PET-MAD-S 1.6 (machine-learned potential) predicts that ordered PbS0.6Te0.4 (I4/mmm, #139) (+1.5% isotropic strain within the (110) plane) has an E_strain of 4.883 meV per atom and a direction-averaged in-plane stress σip (positive for tension) of 1.660 GPa.
In experiments on unstrained SiO2 (amorphous, vitreous silica), the static permittivity is 4. PBEsol gives stishovite (silica) (under uniaxial strain of +4.5% in the [110] direction, other dimensions fixed) a static dielectric constant κ of 15.2.
PBE+U predicts that Rb2Mn3O7 (P-421m, #113) has a largest on-site spin moment of 4.480 Bohr magnetons.
SevenNet-0 (machine-learned potential) predicts that ordered Hf0.5Zr0.5N (P-3m1, #164) has an isotropic shear modulus μ (Hill approximation) of 106.3 GPa, an E_Hill of 280.6 GPa, an elastic modulus C11 of 387.7 GPa, an elastic modulus C12 of 193.0 GPa, an elastic modulus C13 of 174.8 GPa and an elastic modulus C33 of 484.2 GPa.
SevenNet-0 (machine-learned potential) predicts that InScO3 (R-3c, #167) has a V/N of 12.8 Å3/atom.
PBEsol gives Hf4CN (I-4m2, #119) (-2.25% isotropic strain within the (001) plane) a V/N of 15.2 Å3/atom.
As measured, BeSe (F-43m) has an electronic permittivity of 6.1. revPBE+D3(BJ) gives wurtzite BeSe (P63mc) a lowest zone-center optical phonon frequency (negative if imaginary) of 95.16 cm-1, a one-third of the trace of the high-frequency dielectric tensor of 6.051, a long-wavelength refractive index n∞ averaged over polarisation directions of 2.460 and a signed birefringence (nε − nω) of 0.031.
PBE predicts that a nanosheet of ordered Hf0.5Zr0.5S2 (+1% in-plane uniaxial strain perpendicular to the shortest lattice vector) has a conduction band minimum below the vacuum level of 5.22 eV.